Computed values

Within PBE0@PBE, the (11$\bar{2}$0) sodium niobate surface [R3c, rhombohedral] (5.5-Å-thick slab) is found to have a theoretical E$_g$^dir of 6.024 eV. When bulk NaNbO3 (Pbcm) is measured, the smallest direct gap is 4.45 eV (295 K, spectroscopic ellipsometry).
A neutral S vacancy (site 2 of 2) in NbS2Cl2 [C2/m] (30-atom cell) was studied in PBE+D3(BJ), where its theoretical maximum gap around the Fermi energy equals 1.268 eV and its theoretical occupied-unoccupied gap equals 1.268 eV. In the lab, undoped NbS2Cl2 (C2/m) shows a band gap of 1.89 eV (single crystal, 298 K, indirect, optical absorption).
Ba$_2$MnMoO$_6$ [Fm$\bar{3}$m, cubic] was studied in DFT (PBEsol) (remark: doubtful: the moment doesn't fit the electron count, so bands are partly filled on this k-mesh), where its largest local magnetic moment (spin contribution) equals 3.544 μ_B. When Ba2MnMoO6 (Fm-3m) is measured, the ordered moment is 4.04 μB (cubic rock-salt-ordered double perovskite, powder, for Mn, neutron diffraction).
Within DFT (PBE), the (0 0 1) β-TaNO surface (10.3-Å-thick slab) is found to have a valence band maximum below the vacuum level of 6.92 eV.
Neutral $\mathrm{H_{i}}$ in copper [Fm$\bar{3}$m, cubic] (27-atom cell, μ$_i$ = μ$_i$(pure element)) was studied in DFT (PBEsol), where its E$_{form}$ equals 0.33 eV.
Within RPBE, the (010) surface of MgSi [P-1] (17.3 Å film) is found to have a density of states within about 0.2 eV of the Fermi energy of 0.292 states/eV per atom.
$\mathrm{Sn_{As}}$ (site 4 of 5) in Al$_7$P$_2$As$_5$ [R3m, rhombohedral] (1 in every 15 substituted) was studied in r2SCAN meta-GGA, where its unit-cell edge length a equals 3.984 angstrom, its unit-cell parameter c equals 68.79 angstrom, its average distance from the impurity site to the 4 nearest atoms equals 2.611 angstrom and its volumetric strain based on volume per atom equals 1.404 %.
Within DFT-LDA, the (1 0 0) D022 tantalum trialuminide surface (11.5-Å-thick slab) is found to have a density of states within about 0.2 eV of the Fermi energy of 0.403 states/eV per atom.
An isolated sheet of HfSSe [P3m1, trigonal] (3 layers thick) was studied in DFT-LDA (remark: doubtful), where its electron affinity equals 5.36 eV.
Within HSE06 hybrid DFT, $\mathrm{Br_{S}}$ in 2H-zinc sulfide (25% Br doping, -0.5% biaxial strain in the (0001) plane) is found to have a theoretical maximum gap around the Fermi energy of 1.102 eV and a theoretical occupied-unoccupied gap of 0.000 eV. Measurements on undoped ZnS (2H, P63mc) find a band gap of 3.91 eV (2 K, gap at Gamma).
Within SevenNet-l3i5 (machine-learned potential), neutral $\mathrm{Se_{Te}}$ (site 1 of 2) in Hf$_2$S$_2$TeSe [P3m1, trigonal] (36-atom cell, μ$_i$ = μ$_i$(pure element)) (remark: doubtful: it includes the strain energy of another functional's geometry) is found to have an E$_{form}$ of -0.91 eV.
Within HSE06@PBE, the (11-20) surface of wurtzite GaAs [P63mc] (8.0 Å film) is found to have an electron affinity of 3.54 eV. Experimentally, GaAs (cubic, F-43m) has an electron affinity of 4.07 eV.